{"formula": "SiO2 (silicon(IV) oxide)", "sg": "I4_1/amd, tetragonal", "measured": "SiO2 (P3121): volume 12.58 Å³/atom (diffraction)", "xc": "PET-OMat-S (machine-learned potential)", "V/N [Å3/atom]": 8.8}
{"formula": "AgC6", "sg": "P6/mmm, hexagonal", "xc": "DFT (PBEsol)", "V/N [Å3/atom]": 13.5}
{"formula": "ordered ZrSe0.5Te1.5", "sg": "P3m1, trigonal", "case": "+1% biaxial strain in the (0001) plane", "xc": "r2SCAN+rVV10", "V/N [Å3/atom]": 30.2}
{"formula": "2H-metallic silver", "case": "+1.5% biaxial strain in the (11-20) plane", "measured": "unstrained Ag (P63/mmc): volume 17.81 Å³/atom (diffraction)", "xc": "SevenNet-0 (machine-learned potential)", "V/N [Å3/atom]": 18.3}
{"formula": "Ga4Al2N3Sb3", "sg": "Cm", "xc": "DFT (PBEsol)", "V/N [Å3/atom]": 18.1}
{"formula": "KLaSn2O6", "sg": "P4/mmm, tetragonal", "xc": "DFT-LDA", "V/N [Å3/atom]": 13.1}
{"formula": "GeSi2O6", "sg": "C2, monoclinic", "case": "+0.8% uniaxial strain along [100]", "xc": "DFT-LDA", "V/N [Å3/atom]": 12.2}
{"formula": "CeRuPO", "sg": "P4/nmm", "case": "at 10 GPa", "xc": "MACE-MPA-0 (machine-learned potential)", "V/N [Å3/atom]": 15.0}
{"formula": "YTaBr7F", "sg": "P1", "xc": "optB88-vdW", "V/N [Å3/atom]": 30.7}
{"formula": "MgMnS2", "sg": "R3m", "xc": "SevenNet-0 (machine-learned potential)", "remark": "not the ground state", "V/N [Å3/atom]": 22.6}
{"formula": "1T-platinum(IV) selenide", "measured": "volume 20.18 Å³/atom (diffraction)", "xc": "DFT-LDA", "V/N [Å3/atom]": 19.2}
{"formula": "BaSrMo2O6", "sg": "P4/mmm", "case": "-3.6% biaxial strain in the (001) plane", "xc": "PET-OMat-S (machine-learned potential)", "V/N [Å3/atom]": 13.3}
{"formula": "ordered Mg0.25Zn0.75O", "sg": "P3m1, trigonal", "case": "+1.5% uniaxial strain along [0001]", "xc": "PET-OMAD-S (machine-learned potential)", "V/N [Å3/atom]": 11.9}
{"formula": "NbMoCSi", "sg": "P3m1, trigonal", "case": "P3m1 order with 14% unlike pairs", "xc": "SevenNet-0 (machine-learned potential)", "V/N [Å3/atom]": 13.6}
{"formula": "ZnGa6SiN8", "sg": "Pm", "case": "at 3 GPa", "xc": "PET-OMat-S (machine-learned potential)", "V/N [Å3/atom]": 11.3}
{"formula": "InGaZnO4 (indium gallium zinc oxide)", "sg": "R3m, rhombohedral", "case": "-2% biaxial strain in the (0001) plane", "xc": "DFT (PBEsol)", "V/N [Å3/atom]": 11.5}
{"formula": "NbMoTe4", "sg": "P-6m2, hexagonal", "case": "-4.5% uniaxial strain along [11-20]", "xc": "rVV10", "V/N [Å3/atom]": 27.0}
{"formula": "Bi2Se", "sg": "P-3m1, trigonal", "xc": "GFN1-xTB (tight binding)", "remark": "doubtful: it relaxed to a cell whose proportions differ from the given one's by over 8%", "V/N [Å3/atom]": 28.4}
{"formula": "ordered Sn0.5Ge0.5O", "sg": "P4/nmm, tetragonal", "xc": "DFT-LDA", "V/N [Å3/atom]": 15.1}
{"formula": "Li4PCl", "sg": "R-3m", "case": "-3% biaxial strain in the (0001) plane", "xc": "PET-OMat-S (machine-learned potential)", "V/N [Å3/atom]": 17.4}
{"formula": "SnSiO4", "sg": "I41md", "case": "-2.4% biaxial strain in the (001) plane", "xc": "DFT (PBEsol)", "V/N [Å3/atom]": 9.7}
{"formula": "ordered Mg0.5Cd0.5", "sg": "Fd-3m, cubic", "measured": "Mg0.5Cd0.5 (Pmma): volume 21.31 Å³/atom (diffraction)", "xc": "PET-OMat-S (machine-learned potential)", "V/N [Å3/atom]": 21.9}
{"formula": "LuRuB", "sg": "P-62m", "case": "+2% biaxial strain in the (0001) plane", "xc": "PET-OMAD-S (machine-learned potential)", "V/N [Å3/atom]": 13.9}
{"formula": "HfGeZr2O8", "sg": "P1, triclinic", "case": "+0.75% uniaxial strain along [100]", "xc": "PET-MAD-S 1.6 (machine-learned potential)", "V/N [Å3/atom]": 11.3}